With HSE06 hybrid DFT, we obtain for MgAl2ZrN4 in P-3m1 a calculated band gap of 2.45 eV.

Calculations on ordered Tl4Al2SiTe1.5Se5.5 in P1 with HSE06 hybrid DFT yield a calculated band gap of 1.88 eV.

With an optimally tuned hybrid with spin-orbit coupling, we obtain for Li6TeS2 in Immm a calculated band gap of 4.23 eV.

With HSE06 hybrid DFT, we obtain for LiBeSb in P6_3mc a calculated band gap of 1.33 eV.

With r2SCAN meta-GGA, we obtain for Ti5Sn2B8 in P-3m1 a calculated band gap of 0.00 eV.

In the lab, MnTe (B8, P63/mmc) shows an optical gap of 1.3 eV. With r2SCAN+rVV10, we obtain for rock-salt MnTe in Fm-3m a calculated band gap of 0.56 eV.

With GW (G0W0@r2SCAN), we obtain for RbSbO3 in R-3 (start: r²SCAN) a calculated band gap of 5.46 eV.

With r2SCAN meta-GGA, we obtain for YHfRe3Os in P6_3mc a calculated band gap of 0.00 eV.

With HSE06 hybrid DFT, we obtain for CaPb2O2Br2 in Pnma a calculated band gap of 3.02 eV.

Calculations on LiIn5Se8 in P-42m with DD-r2SCANH with spin-orbit coupling yield a calculated band gap of 1.96 eV.

With r2SCAN+D4, we obtain for AlSbO3(SeO3) in P3 a calculated band gap of 2.56 eV.

Calculations on CuHgBe2GaTe5 in C2 with HSE06 hybrid DFT yield a calculated band gap of 1.51 eV.

With HSE06 hybrid DFT, we obtain for SnGe2Se6 in I-42d a calculated band gap of 2.53 eV.

Calculations on Cs2NaTlF6 in Fm-3m with HSE06 hybrid DFT yield a calculated band gap of 5.72 eV.

Experimentally, Al0.25Ga0.75N (alloy) has an optical gap of 4.2 eV (film, nanostructure, 10 K, approximate absorption edge, waveguide layer in GaN quantum dot heterostructure, photoluminescence excitation). With HSE06 hybrid DFT, we obtain for Ga3AlN4 in Pmn21 a calculated band gap of 3.54 eV.

With HSE06 hybrid DFT, we obtain for KAgPaAsSe2 in Cmcm a calculated band gap of 1.37 eV.

With HSE06 hybrid DFT, we obtain for KSrCaNF2 in R3m a calculated band gap of 2.72 eV.

With HSE06 hybrid DFT, we obtain for In6W4Se17 in P3 a calculated band gap of 1.42 eV.

With HSE06 hybrid DFT, we obtain for Li24Hf12AsN23 in P31m a calculated band gap of 2.44 eV.

Calculations on Lu4Hf3Se12 in C2/m with HSE06 hybrid DFT yield a calculated band gap of 1.71 eV.

With r2SCAN+rVV10, we obtain for Fe2TeO6 in P42/mnm a calculated band gap of 1.40 eV.

As measured, Mg0.75Cd0.25Te (alloy, F-43m) has a band gap of 2.8 eV (film). Calculations on ordered Mg0.75Cd0.25Te in Pmn2_1 with HSE06+D3 yield a calculated band gap of 3.05 eV.

Calculations on RhSn12Ge2AsO32 in Fmmm with HSE06 hybrid DFT yield a calculated band gap of 1.76 eV.

Experimentally, CoAsS (cobaltite, Pca21) has a band gap of 0.75 eV (298 K). With DD-r2SCANH with spin-orbit coupling, we obtain for CoAsS in P2_13 a calculated band gap of 1.40 eV.

Calculations on Cu6GeSi2S9 in Imm2 with HSE06 hybrid DFT yield a calculated band gap of 0.81 eV.

With r2SCAN meta-GGA, we obtain for ordered Mg0.25Cd0.5Zn0.25S in Pc a calculated band gap of 2.43 eV.

Calculations on La2NSeF in P21/m with HSE06 hybrid DFT yield a calculated band gap of 2.85 eV.

With HSE06 hybrid DFT, we obtain for Hg26O25(O3) in C2 a calculated band gap of 2.55 eV.

Calculations on Ba3InRu2O9 in P63/mmc with HSE06 hybrid DFT yield a calculated band gap of 1.56 eV.

Calculations on Y2AlSiO5N in C2 with HSE06 hybrid DFT yield a calculated band gap of 5.58 eV.

Calculations on HfTe3 in P2_1/m with r2SCAN+rVV10 yield a calculated band gap of 0.00 eV.

With HSE06 hybrid DFT, we obtain for NaGa2Hf2N5 in P63mc a calculated band gap of 2.03 eV.